When AuNbTi (space group P4/nmm, #129) (at 4 GPa) is calculated with r2SCAN+SOC, the V/N is 16.8 Å³ per atom.
When NaCaCdInBr6 (space group R3) is calculated with HSE06, the V/N is 32.6 Å³ per atom.
When AgCa4Zn (space group P4/mmm, #123) is calculated with PET-OMat-S (machine-learned potential), the V/N is 30.8 Å³ per atom.
We ran PET-MAD-S 1.6 (machine-learned potential) on wurtzite indium(III) arsenide (+2% [11-20] uniaxial strain) and found that its V/N is 28.7 Å³ per atom. In the lab, unstrained InAs (F-43m) shows a volume of 27.79 Å³/atom (diffraction).
We ran vdW-DF-cx on Pb3Si3Sn2 (space group Cmm2, #35) (biaxial ε∥ = -0.5%, (001) plane) and found that its V/N is 31.4 Å³ per atom.
We ran PBEsol on Al3NbRhRu3 (space group Amm2, #38) and found that its V/N is 13.8 Å³ per atom.
We ran LDA on AlGeLa (space group P-6m2, #187) and found that its V/N is 22.3 Å³ per atom. In the lab, AlGeLa (I41md) shows a volume of 23.23 Å³/atom (diffraction).
When CGaW2 (space group P63/mmc, #194) (at 3 GPa) is calculated with HSE06, the V/N is 13.0 Å³ per atom.